RbAuCl₄ (space group No. 15) by r2SCAN+rVV10 → energy of formation -1.2 eV/atom; vs measured: formation enthalpy -614 kJ/mol (isoperibol solution calorimetry)
hollandite TiO₂ by r2SCAN → energy of formation -3.3 eV/atom; vs measured: TiO2 (rutile, P42/mnm): formation enthalpy -218 kcal/mol (298 K)
LaEuScZrO₆ (space group No. 4) by r2SCAN → energy of formation -3.7 eV/atom
CrSbO4 (space group I41md) by r2SCAN+rVV10 → energy of formation -2.0 eV/atom
tetragonal BiOBr (space group P4/nmm) by HSEsol → energy of formation -1.2 eV/atom; vs measured: formation enthalpy -297 kJ/mol
LaNi4Ga2As2 (space group I4/mmm) by r2SCAN → energy of formation -0.6 eV/atom
LiSiON (space group No. 33) by r2SCAN → energy of formation -2.0 eV/atom
Cs₂Os₂Mo₆O₂₇ (space group No. 147) by r2SCAN+U → energy of formation -1.8 eV/atom
La₂CuGaO₆ (space group No. 14) by r2SCAN → energy of formation -2.6 eV/atom
TaV₂B₄P (space group No. 187) by r2SCAN → energy of formation -0.8 eV/atom
Zr₆CoPd₂ (space group No. 140) by r2SCAN → energy of formation -0.4 eV/atom
Nd₃MgRu₂ (space group No. 123) by PBE → energy of formation -0.1 eV/atom